Calculated properties

Calculations on CaSrBa₂S₄ (P2/m) with sX-LDA yield a calculated minimum vertical band gap of 2.571 eV and a direction-averaged hole mass m_h (harmonic mean) of 0.571 m_0.
Calculations on calcium titanate-type Al₂MgO₄ with OFR2 yield a calculated minimum vertical band gap of 5.358 eV.
In experiments on In2S3 (β, I41/amd) at ambient pressure, the smallest direct gap is 2.03 eV (300 K, optical). With hybrid DFT (HSE06), we obtain for corundum-type In₂S₃ (at 4 GPa) a calculated minimum vertical band gap of 2.073 eV.
Calculations on NbTaP₂O₁₀ (Amm2) with HISS yield a calculated minimum vertical band gap of 5.460 eV, a direction-averaged hole mass m_h (harmonic mean) of 2.247 m_0, a modulus of rigidity (Hill average) of 47.98 GPa, a VRH Young's modulus of 129.4 GPa, a Poisson's ratio (Voigt–Reuss–Hill average) of 0.349 and a longitudinal wave velocity of the polycrystalline aggregate of 6.821 km/s.
In experiments on AgGaTe2 (chalcopyrite, I-42d), the band gap is 1.32 eV (direct). With hybrid DFT (HSE06), we obtain for AgGaTe2 (P-4m2) a calculated minimum vertical band gap of 0.523 eV.
With DFT (r2SCAN), we obtain for LiNbO3-type ZnGeO₃ (shear strain of +5.4% between the [11̄00] and [112̄0] directions) a calculated minimum vertical band gap of 2.378 eV.
When unstrained PbSe (rocksalt, Fm-3m) is measured, the smallest direct gap is 0.29 eV (300 K, direct). Calculations on rock-salt PbSe (shear strain of +4.5% between the [110] and [001] directions) with evGW@r2SCAN yield a calculated minimum vertical band gap of 0.801 eV.
With SG4, we obtain for Rb3CuI2 (Immm) (+1.5% biaxial strain in the (001) plane, other dimensions held) a calculated minimum vertical band gap of 2.356 eV.
With TM, we obtain for NaBC (P6₃/mmc) (+3% equibiaxial strain in (0001)) a calculated minimum vertical band gap of 1.364 eV.
In experiments on BN (hexagonal (layered), P63/mmc), the smallest direct gap is 6.42 eV (film, 300 K, photocurrent excitation spectroscopy). Calculations on w-BN (ε_[112̄0] = +1.2%, uniaxial) with DD-r2SCANH yield a calculated minimum vertical band gap of 10.67 eV.
With hybrid DFT (HSE06), we obtain for GaYO₂S (P4mm) a calculated minimum vertical band gap of 3.258 eV, a modulus of rigidity (Hill average) of 60.19 GPa, a VRH Young's modulus of 154.1 GPa, an elastic modulus C11 of 214.0 GPa, an elastic modulus C12 of 108.2 GPa and an elastic modulus C13 of 57.83 GPa.
With SOGGA11, we obtain for AlKSiO₄ (I4̄) a calculated minimum vertical band gap of 4.599 eV.
With SOGGA11-X, we obtain for Al4PAs3 (Pmm2) a calculated minimum vertical band gap of 3.909 eV.
With DFT (LDA), we obtain for H₄PbNCl₃ (R3) (at 8 GPa) a calculated minimum vertical band gap of 2.199 eV.
With DFT (LDA), we obtain for InSiS₃ (P3̄1m) a calculated minimum vertical band gap of 1.911 eV.
With DFT (r2SCAN), we obtain for HfAu₂Cl₂Br₄ (C2/m) a calculated minimum vertical band gap of 1.885 eV.
Calculations on Mg₂NCl (R3̄m) with DD-RSH-CAM yield a calculated minimum vertical band gap of 4.513 eV.
Calculations on monoclinic BiBaO₃ (C2/m) with hybrid DFT (HSE06) yield a calculated minimum vertical band gap of 2.025 eV.
Calculations on Cd₄Mg₂S₃Se₃ (Cm) with vdW-DF-cx yield a calculated minimum vertical band gap of 0.552 eV.
Calculations on rock-salt CaTe (+4.5% equibiaxial strain in (110)) with vdW-DF-cx yield a calculated minimum vertical band gap of 2.413 eV.
With DFT (r2SCAN), we obtain for ordered PbS₀.₈Se₀.₂ (R3m) (in the Hg₅S₄Se lattice) a calculated minimum vertical band gap of 0.562 eV.
Calculations on ordered Mg₀.₅Cd₀.₅Se (P4̄m2) (in the MgCdS₂ lattice) with hybrid DFT (HSE06) yield a calculated minimum vertical band gap of 2.812 eV.
With hybrid DFT (HSE06), we obtain for HfBaAs₂O₈ (C2/m) (at 16 GPa) a calculated minimum vertical band gap of 5.714 eV.
With hybrid DFT (HSE06), we obtain for InAl2BP4 (R3m) (on the lattice of InAl2BAs4) a calculated minimum vertical band gap of 0.764 eV.